DFT results

holmium manganite (HoMnO$_{3}$) (P6$_{3}$cm)
functional: PBE0
remark: 4f moments left out
μ$_{spin}$(Mn): 3.23 μ_B
observed: ordered moment = 3.5 μB (hexagonal YMnO3 type, for Mn, neutron diffraction)

CaMn2O4 (Pbcm)
functional: optB88-vdW
μ$_{spin}$(Mn): 3.02 μ_B
observed: ordered moment = 3.6 μB (orthorhombic, for Mn, 4.2 K)

CdCl2-type manganese chloride
functional: PBE+D3
remark: D3 may have made this false
μ$_{spin}$(Mn): 4.32 μ_B

Sm$_{2}$Mn$_{3}$Sb$_{4}$S$_{12}$ (C2/m)
functional: vdW-DF2
remark: 4f moments left out
μ$_{spin}$(Mn): 4.18 μ_B

BaMn2As2 (I4/mmm)
functional: r2SCAN0
μ$_{spin}$(Mn): 4.36 μ_B
observed: ordered moment = 3.9 μB (ThCr2Si2 type, for Mn)

α-manganese(II) sulfate
functional: revPBE+D3
remark: D3 may have made this false
μ$_{spin}$(Mn): 4.15 μ_B
observed: ordered moment = 4.8 μB (orthorhombic, for Mn, 4.2 K)

manganese phosphorus trisulfide (MnPS$_{3}$) (C2/m)
functional: vdW-DF3-opt2
μ$_{spin}$(Mn): 4.11 μ_B
observed: ordered moment = 4.43 μB (monoclinic layered, antiferromagnetic, for Mn, neutron powder diffraction)

spinel MnFe2O4 (Fd-3m)
functional: GGA-PBE
μ$_{spin}$(Mn): 3.08 μ_B
μ$_{spin}$(Fe): 3.61 μ_B
observed: ordered moment = 4.6 μB (spinel, for Mn, 4.2 K, tetrahedral A-site average, about 81% Mn, rest Fe, neutron diffraction), ordered moment = 3.78 μB (spinel, for Fe, 300 K, octahedral B site, neutron diffraction)

Heusler Mn$_{2}$VAl (Fm$\bar{3}$m)
functional: r2SCAN0
μ$_{spin}$(Mn): 4.05 μ_B
μ$_{spin}$(V): 2.62 μ_B
observed: ordered moment = 1.5 μB (L21, for Mn, 298 K, neutron powder diffraction), ordered moment = 0.9 μB (for V, by neutron diffraction)

Heusler Ru2MnSi (Fm-3m)
functional: revPBE+D3
μ$_{spin}$(Mn): 2.88 μ_B

Mn$_{2}$ZnAs$_{2}$ (P$\bar{3}$m1)
functional: r2SCANh
μ$_{spin}$(Mn): 4.17 μ_B

MnBr2 (P-3m1)
functional: HSE
μ$_{spin}$(Mn): 4.57 μ_B
observed: ordered moment = 5 μB (CdI2 type, for Mn)